Simulation summary

crystal, symmetry, case, lab value, theory, calculated band gap [eV]
ZnMg3O4, "Imm2, no. 44", -, -, DSH, 5.93
MoWPbSrO8, "I-4, no. 82", lattice parameters set to BaSrWMoO8 values, -, hybrid DFT (HSE06), 4.74
GaLiAg2F6, "Fm-3m, no. 225", lattice parameters set to K2LiGaF6 values, -, MVS, 2.94
Ag4PdSc, "F-43m, no. 216", -, -, optB86b-vdW, 0.00
Mg4STe3, "Cm, no. 8", "(001) biaxial strain, ε = +1%", -, PBE0, 3.34
Ga3Sc5N8, "Pmmm, no. 47", -, -, r²SCAN0, 2.78
BaMgSe2, Pmmn, -, -, hybrid DFT (HSE06), 2.86
ZrSrSO6, "P312, no. 149", sheared by +1.2% between the [11-20] and [0001] axes, -, hybrid DFT (HSE06), 3.95
r-BN, "R3m, no. 160", "ε_[11-20] = -1%, uniaxial", "unstrained BN (3-layer polytype, R3m): optical gap 5.95 eV (8 K, micro-photoluminescence)", DD-RSH-CAM, 6.42
PdV2, "P4/nmm, no. 129", -, -, DFT (r2SCAN), 0.00
Li2SiS3, "Cmc21, no. 36", -, -, r²SCAN+D3(BJ), 3.48
Ga2Au2ScCa, "P-3m1, no. 164", 8 GPa, -, hybrid DFT (HSE06), 0.00